Computed values

Compound; Space group; Case; Method; Remark; Result; experiment
Bi2 Se1 Te2; -; sheet; DFT (LDA); -; effective mass of electrons 0.08 m_0; -
H2 O4 Te1; P212121; constrained to the H2SeO4 lattice; r2SCAN+rVV10; -; directional harmonic mean hole mass ⟨1/m_h*⟩⁻¹ 6.003 m_0; -
Cu1 Si2 Zr1; P4/nmm; -; DFT-PBE; -; cell volume per atom 15.6 A^3/atom; -
ordered Hf0.5Zr0.5C; P4/mmm; ε_[100] = -1.5%, uniaxial; PET-OMAD-S (machine-learned potential); -; cell volume per atom 12.4 A^3/atom; -
ordered In0.75Ga0.25Se; P3m1; -; HSE06@PBE; -; calculated electronic band gap 0.83 eV; -
Li2TaNbS6; R3; -; MACE-MPA-0 (machine-learned potential); -; "C44 13.96 GPa; VRH Poisson's ratio 0.258; longitudinal wave velocity of the polycrystalline aggregate 3.863 km/s; polycrystalline shear wave velocity 2.208 km/s; θ_D^el 269.0 K"; -
Br1 Mo1 P1 Zr1; Pmm2; -; PET-OMAD-S (machine-learned potential); -; formation energy per atom -0.61 eV per atom; -
Fe2 Ni3 Pt3; Cmmm; ε_[010] = +1.5%, uniaxial; MACE-MPA-0 (machine-learned potential); -; "E_strained − E_unstrained 1.859 meV per atom; uniaxial stress (tension positive) 3.028 GPa"; -
ordered Ga0.625Al0.375Se; P3m1; under biaxial strain of +2% in the (0001) plane; PBE+D3(BJ); -; effective mass of electrons 0.13 m_0; -
ordered PbS0.5Se0.5; R-3m; -; DFT-PBE; -; cell volume per atom 28.9 A^3/atom; -
Ge1 Hf1 O4; P-4m2; under 5 GPa; DFT-PBEsol; -; cell volume per atom 10.1 A^3/atom; Ge1 Hf1 O4 (I41/a) at ambient pressure: volume 10.34 Å³/atom (diffraction)
O3 Pb1 Sn1; R32; -; HSE06@PBE; -; calculated electronic band gap 2.56 eV; O3 Pb1 Sn1 (Fd-3m): band gap 2.8 eV (powder, UV-vis diffuse reflectance)
rhombohedral BiFeO3; R3c; +1% uniaxial strain along [0001]; DFT (LDA); not the ground state; "DOS near E_F (about ±0.2 eV) 0.772 states/eV per atom; spin polarisation near the Fermi level -54.03 %; largest on-site spin moment 3.368 μ_B"; unstrained BiFeO3 (R3c): ordered moment 3.8 μB (for Fe, approximate)
L12 Ni3Pd; Pm-3m; NSP calculation; DFT-PBEsol; -; calculated electronic band gap 0.00 eV; -
As1 O6 Pb2 V1; Pmm2; -; DFT-PBE; -; formation energy per atom -1.49 eV per atom; -
Nb1 O2; I41/amd; under biaxial strain of -0.5% in the (110) plane; DFT-PBEsol; -; "DOS near E_F (about ±0.2 eV) 0.242 states/eV per atom; E_strained − E_unstrained 0.618 meV per atom; half-trace of the in-plane stress tensor (compression negative) -1.391 GPa"; -